{"compound": "NaBa2Sr2SiS4", "space_group": "No. 82", "method": "r²SCAN", "formation enthalpy [eV/atom]": -1.92}
{"compound": "barium copper tin sulfide", "space_group": "No. 152", "system": "elements: metals", "method": "r²SCAN", "remark": "another defect is cheaper", "lowest antisite pair formation energy [eV]": 1.83}
{"compound": "Th2Ta2C3", "space_group": "No. 12", "system": "(1 0 1) facet", "method": "PBEsol", "surface energy per unit area [J m⁻²]": 1.71}
{"compound": "CsNi4P3", "space_group": "P4/mmm", "method": "r²SCAN", "rigidity modulus [GPa]": 38, "Young's modulus E [GPa]": 98}
{"compound": "KHf2V3O12", "space_group": "R-3c", "method": "r²SCAN", "magnetization M [Bohr magnetons per atom]": 0.00}
{"compound": "LaNdWO6", "space_group": "No. 110", "system": "(1 1 4) facet", "method": "r²SCAN", "surface energy per unit area [J m⁻²]": 0.77}
{"compound": "beta-gallium sesquiselenide", "method": "r²SCAN", "bulk modulus B0 [GPa]": 35, "experimental value": "bulk modulus 51 GPa (powder, high-pressure X-ray diffraction)"}
{"compound": "La22EuThCu24Bi32", "space_group": "No. 82", "method": "r2SCAN+rVV10", "calculated density [g/cm³]": 9.63, "decomposition energy (negative if stable) [meV per atom]": 11, "cohesive energy (E_coh) [eV/atom]": 4.30}